crystal  symmetry  case  theory  remark  result  experiment
scheelite ZrGeO$_{4}$  -  $\mathrm{Ti_{Ge}}$, site fraction 1/4  LAK  -  calculated largest eigenvalue gap in the neighborhood of the Fermi level 3.989 eV; calculated energy gap between occupied and unoccupied states 3.989 eV  -
alumotantite (AlTaO$_{4}$)  -  -  HSE06@PBE  -  calculated largest eigenvalue gap in the neighborhood of the Fermi level 5.305 eV; calculated energy gap between occupied and unoccupied states 5.305 eV  -
Zn$_{7}$InS$_{8}$  Cm  dopants on nearby sites  GGA-PBE  -  calculated largest eigenvalue gap in the neighborhood of the Fermi level 0.949 eV; calculated energy gap between occupied and unoccupied states 0.251 eV  -
Ge3Si3N8  R3  neutral Ge vacancy, 28-atom cell  r2SCANh  -  calculated largest eigenvalue gap in the neighborhood of the Fermi level 1.837 eV; calculated energy gap between occupied and unoccupied states 1.371 eV; total spin magnetic moment of the cell 4 μ_B; largest on-site spin moment 0.590 μ_B  -
Hf$_{3}$ZrO$_{8}$  Amm2  $\mathrm{V_{O}}^{×}$ (site 2 of 6), 24-atom supercell  RPBE  -  calculated largest eigenvalue gap in the neighborhood of the Fermi level 2.673 eV; calculated energy gap between occupied and unoccupied states 1.173 eV  -
Ge5Si7  P3m1  Al substituting for Ge (site 5 of 5), 5% Al  PBE0  -  calculated largest eigenvalue gap in the neighborhood of the Fermi level 0.557 eV; calculated energy gap between occupied and unoccupied states 0.000 eV  -
GaAl$_{2}$As$_{3}$  P3m1  -  HSE06@PBE  -  calculated largest eigenvalue gap in the neighborhood of the Fermi level 1.661 eV; calculated energy gap between occupied and unoccupied states 1.661 eV  -
Mo$_{4}$S$_{5}$Se$_{3}$  P3m1  $\mathrm{Se_{S}}^{×}$ (site 4 of 5), 36-atom supercell  RPBE  -  calculated largest eigenvalue gap in the neighborhood of the Fermi level 0.586 eV; calculated energy gap between occupied and unoccupied states 0.586 eV  -
Zn$_{3}$SSe$_{2}$  P3m1  -  HSE06@PBE  -  calculated largest eigenvalue gap in the neighborhood of the Fermi level 2.258 eV; calculated energy gap between occupied and unoccupied states 2.258 eV  -
sapphire (Al$_{2}$O$_{3}$)  -  -  PBE+D3(BJ)  -  calculated largest eigenvalue gap in the neighborhood of the Fermi level 5.845 eV; calculated energy gap between occupied and unoccupied states 5.845 eV  band gap = 8.75 eV (α, corundum)
GeTiO$_{4}$  Cmmm  $\mathrm{V_{O}}^{×}$ (next to 1 Ge and 2 Ti), 24-atom supercell  HSE  -  calculated largest eigenvalue gap in the neighborhood of the Fermi level 2.307 eV; calculated energy gap between occupied and unoccupied states 2.307 eV  -
InAlN$_{2}$  Cm  -  r²SCAN  -  calculated largest eigenvalue gap in the neighborhood of the Fermi level 1.601 eV; calculated energy gap between occupied and unoccupied states 1.601 eV  Al0.5In0.5N (alloy, wurtzite, P63mc): optical gap = 2.56 eV (film, sputtered on sapphire, degenerate n-type 10^20-10^21 cm-3, Burstein-Moss shifted)
HfSSe  P2/m  $\mathrm{S_{Se}}^{×}$, 24-atom supercell  PBE0@PBE  -  calculated largest eigenvalue gap in the neighborhood of the Fermi level 1.943 eV; calculated energy gap between occupied and unoccupied states 1.943 eV  -
Ga$_{3}$Nb$_{3}$N$_{8}$  P-6  $\mathrm{In_{Ga}}$, site fraction 1/6  GLLB-SC  doubtful  calculated largest eigenvalue gap in the neighborhood of the Fermi level 1.868 eV; calculated energy gap between occupied and unoccupied states 1.868 eV  -
Ga$_{2}$Al$_{2}$As$_{3}$Sb  R3m  $\mathrm{V_{Ga}}^{×}$ (next to 4 As), 32-atom supercell  DFT-LDA  -  calculated largest eigenvalue gap in the neighborhood of the Fermi level 0.387 eV; calculated energy gap between occupied and unoccupied states 0.000 eV  -
InGa$_{3}$Se$_{2}$S$_{2}$  P3m1  -  DFT-LDA  -  calculated largest eigenvalue gap in the neighborhood of the Fermi level 0.771 eV; calculated energy gap between occupied and unoccupied states 0.771 eV  -
LaYAl$_{2}$O$_{6}$  R32  $\mathrm{Y_{Al}}^{×}$, 40-atom supercell  HSE06@PBE  doubtful  calculated largest eigenvalue gap in the neighborhood of the Fermi level 7.000 eV; calculated energy gap between occupied and unoccupied states 7.000 eV  -
WSTe  P-6m2  -  HSE  -  calculated largest eigenvalue gap in the neighborhood of the Fermi level 0.201 eV; calculated energy gap between occupied and unoccupied states 0.201 eV  -
LiScCoH$_{5}$  P4/nmm  $\mathrm{Ti_{Sc}}$, site fraction 1/4  PBE0  -  calculated largest eigenvalue gap in the neighborhood of the Fermi level 0.336 eV; calculated energy gap between occupied and unoccupied states 0.000 eV; largest on-site spin moment 0.444 μ_B  -
6H-ZnS  P6$_{3}$mc  -  B3LYP  -  calculated largest eigenvalue gap in the neighborhood of the Fermi level 3.845 eV; calculated energy gap between occupied and unoccupied states 3.845 eV  band gap = 3.84 eV (6H)
Ga2S2Te  I41md  neutral Te-on-S antisite, 30-atom cell  HSE06@PBE  -  calculated largest eigenvalue gap in the neighborhood of the Fermi level 2.447 eV; calculated energy gap between occupied and unoccupied states 2.447 eV  -
Ga2Al2GeO8  C2/m  -  HSE06@PBE  -  calculated largest eigenvalue gap in the neighborhood of the Fermi level 4.945 eV; calculated energy gap between occupied and unoccupied states 4.945 eV  -
Al2Ga4P3As3  P1  neutral P-on-Ga antisite (site 2 of 4), 36-atom cell  GGA-PBEsol  -  calculated largest eigenvalue gap in the neighborhood of the Fermi level 0.215 eV; calculated energy gap between occupied and unoccupied states 0.206 eV  -
In$_{3}$Al$_{2}$P$_{3}$As$_{2}$  Cm  $\mathrm{V_{In}}^{×}$ (site 2 of 3), 30-atom supercell  GGA-PBEsol  -  calculated largest eigenvalue gap in the neighborhood of the Fermi level 0.254 eV; calculated energy gap between occupied and unoccupied states 0.000 eV  -
GaAlN$_{2}$  Cm  $\mathrm{V_{Ga}}^{×}$ (site 2 of 3), 36-atom supercell  GGA-PBE  -  calculated largest eigenvalue gap in the neighborhood of the Fermi level 2.216 eV; calculated energy gap between occupied and unoccupied states 0.274 eV  -
CdHg$_{2}$Zn$_{2}$Te$_{5}$  Imm2  $\mathrm{V_{Zn}}^{×}$ (site 1 of 2), 30-atom supercell  PW91  -  calculated largest eigenvalue gap in the neighborhood of the Fermi level 0.276 eV; calculated energy gap between occupied and unoccupied states 0.000 eV  -
Al$_{2}$SiO$_{5}$  Cmcm  $\mathrm{Al_{Si}}^{×}$, 48-atom supercell  HSE  -  calculated largest eigenvalue gap in the neighborhood of the Fermi level 6.666 eV; calculated energy gap between occupied and unoccupied states 0.716 eV; total spin magnetic moment of the cell 0.992 μ_B; largest on-site spin moment 0.268 μ_B  undoped Al2SiO5 (Pnma): band gap = 9.1 eV (single crystal, XPS valence edge plus core-level electron energy loss onset)
Ba$_{2}$SrTi$_{3}$O$_{9}$  P4mm  -  DFT-LDA  -  calculated largest eigenvalue gap in the neighborhood of the Fermi level 1.780 eV; calculated energy gap between occupied and unoccupied states 1.780 eV  -
ZnNi3O4  R-3m  -  HSEsol  doubtful: the step to a band edge, which was taken from another method's bands, may not hold here  calculated largest eigenvalue gap in the neighborhood of the Fermi level 3.458 eV; calculated energy gap between occupied and unoccupied states 3.458 eV  -
WZ InP  -  -  HSE  -  calculated largest eigenvalue gap in the neighborhood of the Fermi level 1.674 eV; calculated energy gap between occupied and unoccupied states 1.674 eV  InP (P63mc): band gap = 1.42 eV (nanostructure, 300 K, photoluminescence)
GaAl$_{3}$B$_{2}$N$_{6}$  Cm  $\mathrm{V_{B}}^{×}$ (site 2 of 2), 36-atom supercell  GGA-PBEsol  -  calculated largest eigenvalue gap in the neighborhood of the Fermi level 3.464 eV; calculated energy gap between occupied and unoccupied states 0.000 eV  -
MgZnO$_{2}$  Cm  $\mathrm{Cu_{Zn}}$ (site 3 of 3), 11.1% Cu doping  GGA-PBEsol  -  calculated largest eigenvalue gap in the neighborhood of the Fermi level 1.012 eV; calculated energy gap between occupied and unoccupied states 0.000 eV  Mg0.5Zn0.5O (alloy): band gap = 4.5 eV (film)